Task: estimate the PBEsol result for Cd6SSe5 (space group P31m).
Answer: volume 27.6 Å³/atom

Q: What does r2SCAN+SOC give for Sc2HfIn (space group P4/mmm)?
A: The volume is 22.7 Å³/atom.

Task: estimate the PBEsol result for TiNbRu3Al (space group Amm2).
Answer: volume 14.3 Å³/atom

Task: estimate the PBEsol result for PdPtNi3GeSi3 (space group Pm).
Answer: volume 12.9 Å³/atom

Task: estimate the MACE-MPA-0 (machine-learned potential) result for θ-Al2O3 (space group C2/m).
Answer: volume 9.7 Å³/atom
When it is measured, the volume is 9.37 Å³/atom (diffraction).

Task: estimate the AM05 result for Na2CdSiSeS3 (space group Cm).
Answer: volume 21.6 Å³/atom

Q: What does r2SCAN+D3(BJ) give for TaMoS3Se (space group Pmc21)?
A: The volume is 19.4 Å³/atom.

Q: What does r2SCAN give for ordered YTe0.25S0.75 (space group Cmmm)?
A: The volume is 23.2 Å³/atom.

Task: estimate the r2SCAN result for Fe5Ir4 (space group I4/mmm) (remark: not the ground state).
Answer: volume 13.2 Å³/atom

Task: estimate the MACE-MPA-0 (machine-learned potential) result for MnNiSn (space group P63/mmc).
Answer: volume 15.4 Å³/atom

Q: What does PBEsol give for ordered V2Mo0.25W0.75Ni (space group I4/mmm)?
A: The volume is 13.0 Å³/atom.

Q: What does r2SCAN give for La3Ga5SnO14 (space group P321)?
A: The volume is 13.4 Å³/atom.
In experiments on it, the volume is 13.19 Å³/atom (diffraction).